Calculated properties

Compound & Space group & Case & Theory & Remark & Result & expt. \\
\hline
orthorhombic AlSe & No. 71 & - & r²SCAN+rVV10 & - & theoretical electronic band gap 0.00 eV & - \\
trigonal Y$_2$CN$_2$O$_2$ & No. 164 & +6.75% shear strain between [11-20] and [1-100] & DFT (r2SCAN) & - & total energy per atom referenced to zero strain 9.722 meV/atom; shearing stress (τ) 3.289 GPa & - \\
rhombohedral K$_4$ZnP$_2$ & No. 166 & - & GW (G0W0 from PBEsol) & - & theoretical min. direct gap 2.053 eV & - \\
HfOsCoGa & F-43m & on the lattice of HfFeCoGa & DFT (r2SCAN) & - & average nearest-neighbor distance 2.580 Å; mean bond length between the Os site and its 8 nearest neighbours 2.580 Å & - \\
rhombohedral BaPbF$_6$ & No. 148 & - & hybrid DFT (HSE06) & - & theoretical min. direct gap 5.511 eV & - \\
monoclinic BaCa$_2$I$_2$Br$_4$ & No. 5 & - & r²SCAN+D4 & - & electron band mass 0.84 m0 & - \\
tetragonal ScPd$_2$Cu & No. 123 & - & DFT (PBEsol) & without LO-TO splitting & maximum zone-center phonon frequency (no LO-TO splitting) 237 cm⁻¹ & - \\
tetragonal Mg$_2$CdZnTe$_4$ & No. 115 & at 3 GPa & DFT (r2SCAN) & - & static ε$_r$ 8.4 & - \\
orthorhombic LaZnGa & No. 46 & on the lattice of LaZnAl & DFT (PBEsol) & - & theoretical electronic band gap 0.00 eV & - \\
TaRuCoZn & F-43m & - & DFT (r2SCAN) & - & formation energy from the elements -0.29 eV atom⁻¹ & - \\
orthorhombic AlGa$_2$NAs$_2$ & No. 44 & +2.25% uniaxial strain along [100] & GAM & without LO-TO splitting & maximum zone-center phonon frequency (no LO-TO splitting) 430 cm⁻¹ & - \\
tetragonal Li$_2$CdSnTe$_4$ & No. 121 & - & DFT (r2SCAN) & - & formation energy from the elements -0.67 eV atom⁻¹ & - \\
Ta2ZnAl & I4/mmm & - & DFT-LDA & - & formation energy from the elements -0.11 eV atom⁻¹ & - \\
AlGa3P2As2 & P3m1 & at 4 GPa & hybrid DFT (HSE06) & - & lowest zone-center optical phonon frequency (negative if imaginary) 54.05 cm⁻¹ & - \\
monoclinic Ba$_2$BiSbO$_2$Te$_3$ & No. 8 & - & DFT-LDA & - & hole eff. mass (directional harmonic avg.) 0.290 m0 & - \\
tetragonal HfTi$_2$Ru$_3$ & No. 123 & - & DFT-LDA & - & electronic density of states near the Fermi level (within about 0.2 eV) 0.257 states/eV per atom & - \\
hcp Co & No. 194 & +2% uniaxial strain along [1-100] & PET-OMat-S (machine-learned potential) & - & mean atomic volume 10.9 Å3/atom & unstrained Co (P63/mmc): volume 11.07 Å³/atom (diffraction) \\
trigonal CsInRuH$_6$ & No. 149 & - & SevenNet-0+D3(BJ) (machine-learned potential) & - & mean atomic volume 14.3 Å3/atom & - \\
Ba2LiO2Br & R-3m & - & DFT (r2SCAN) & - & mean atomic volume 25.8 Å3/atom & - \\
tetragonal Sc$_2$RuAg$_2$ & No. 139 & - & DFT (r2SCAN) & - & electronic density of states near the Fermi level (within about 0.4 eV) 0.399 states/eV per atom & - \\
tetragonal Cu$_3$Sn & No. 139 & - & DFT (PBEsol) & doubtful: two programs disagree under PBEsol & product of resistivity and electron mean free path along the c direction 9.593 10⁻¹⁶ Ω m² & - \\
AgGaTe2 & P-4m2 & - & DFT (r2SCAN) & - & mean atomic volume 30.7 Å3/atom & AgGaTe2 (I-42d): volume 29.51 Å³/atom (diffraction) \\
rocksalt GaN & No. 225 & - & hybrid DFT (HSE06) & - & theoretical electronic band gap 1.87 eV & GaN (2H, P63mc): band gap 3.39 eV (300 K) \\
HfZr2S5Se & P3m1 & - & DFT (r2SCAN) & - & hole eff. mass (directional harmonic avg.) 0.339 m0 & - \\